DFT results

awaruite (Ni<sub>3</sub>Fe)
functional: r2SCAN meta-GGA
magnetic moment per atom: 1.31 μ_B/atom
observed: saturation moment per atom = 1.2 μB (Cu3Au type, 0 K, ordered state)

SnSi<sub>2</sub>CGe<sub>2</sub> (P3m1), -3% uniaxial strain along [0001]
functional: r2SCAN meta-GGA
V/N: 19.2 A^3/atom

IrCu<sub>2</sub>Ni (P3m1)
functional: MACE-MPA-0 (machine-learned potential)
bulk modulus B<sub>0</sub>: 194 GPa

Ti<sub>3</sub>NiSi<sub>4</sub> (Pmm2), at 8 GPa
functional: DFT (PBE)
D(E) averaged from about 0.2 eV below to about 0.2 eV above E<sub>F</sub>: 0.562 states/eV per atom

InAlO<sub>3</sub> (R32)
functional: SevenNet-l3i5+D3(BJ) (machine-learned potential)
V/N: 10.7 A^3/atom

hexagonal MnPtGa (P63/mmc), spins ferromagnetic
functional: DFT (PBE)
magnetic moment per atom: 1.22 μ_B/atom
observed: MnPtGa (Ni2In type, P63/mmc): saturation moment per atom = 0.8767 μB (powder, 4 K, VSM magnetometry)

ZrRuSi (P-62m), -1% biaxial strain in the (0001) plane
functional: DFT (PBE)
D(E) averaged from about 0.2 eV below to about 0.2 eV above E<sub>F</sub>: 0.451 states/eV per atom
E(ε) − E(0): 3.035 meV/atom
average in-plane normal stress (+ tensile, − compressive): -3.062 GPa

cubic BaTiO3 (Pm-3m), +1% uniaxial strain along [001]
functional: PET-MAD-S 1.6+D3(BJ) (machine-learned potential)
V/N: 12.7 A^3/atom
observed: unstrained BaTiO3 (Pm-3m): volume = 12.89 Å³/atom (diffraction)

GeBiSbTe4 (R3m), -2% biaxial strain in the (0001) plane
functional: r2SCAN meta-GGA
calculated min. direct gap: 0.302 eV
observed: unstrained GeBiSbTe4 (trigonal, R-3m): band gap = 0.2 eV

Ag<sub>3</sub>AuCu<sub>2</sub>Sn<sub>2</sub> (Amm2), -2.25% biaxial strain in the (001) plane
functional: PET-OMat-S (machine-learned potential)
E(ε) − E(0): 4.565 meV/atom
average in-plane normal stress (+ tensile, − compressive): -1.643 GPa

AgLiBeS2 (I-4m2)
functional: HSE06@PBE
calculated min. direct gap: 3.366 eV

Ca4Bi2O (I4/mmm)
functional: HSE06 hybrid DFT
calculated E<sub>gap</sub>: 1.51 eV

CdSn<sub>3</sub>O<sub>4</sub> (P4mm), on the lattice of ZnSn3O4
functional: HSE06@PBE
calculated min. direct gap: 1.686 eV

Ba<sub>2</sub>HfO<sub>4</sub> (I4/mmm)
functional: PET-MAD-S 1.6 (machine-learned potential)
bulk modulus B<sub>0</sub>: 116 GPa

MnCoTe (F-43m)
functional: DFT (PBEsol)
remark: without LO-TO splitting
highest Γ-point phonon frequency: 252 cm-1

FeCo2Ni (P4/mmm)
functional: DFT (PBEsol)
D(E) averaged from about 0.2 eV below to about 0.2 eV above E<sub>F</sub>: 1.137 states/eV per atom
average electron speed at the Fermi level: 2.839 10⁵ m/s
spin polarisation in the vicinity of the Fermi level: -63.82 %
largest atomic spin magnetic moment: 2.372 μB